{"formula": "rosiaite (PbSb2O6)", "case": "biaxially strained by +2.4% in the (10-10) plane, cell otherwise fixed", "xc": "GGA-PBEsol", "remark": "without LO-TO splitting", "highest zone-center phonon [cm-1]": 607}
{"formula": "cubic ordered GeZr0.5Ti0.5O3", "sg": "Fm-3m", "xc": "WC", "electron effective mass [m_e]": 0.28}
{"formula": "tetragonal BiVO4", "sg": "P-4m2", "case": "at a pressure of 5 GPa", "xc": "WC", "density of states at the Fermi level [states/eV per atom]": 0.389}
{"formula": "Ge2BiSbTe5", "sg": "P1", "xc": "GGA-PBEsol", "calculated band gap [eV]": 0.16}
{"formula": "hexagonal Sc4FeAu9Si7", "sg": "P-6", "xc": "GGA-PBE", "volume [Å³/atom]": 18.0}
{"formula": "CaZnF4", "sg": "P4/mmm", "xc": "PET-MAD-S 1.6 (machine-learned potential)", "formation energy [eV/atom]": -3.34}
{"formula": "hexagonal Mg2PtPb", "sg": "P63/mmc", "xc": "GGA-PBE", "remark": "doubtful: it includes the strain energy of another functional's geometry", "formation energy [eV/atom]": -0.37}
{"formula": "hcp Hf", "sg": "P63/mmc", "case": "+1% [11-20] uniaxial strain", "xc": "GGA-PBE", "volume [Å³/atom]": 22.5, "expt.": "unstrained Hf (P63/mmc): volume 22.35 Å³/atom (diffraction)"}